DFT results

DFT (r2SCAN) run on Heusler SnNi2Lu (Fm-3m, #225) finished: volume = 15.9 Å³/atom; vs expt.: volume = 15.97 Å³/atom (diffraction)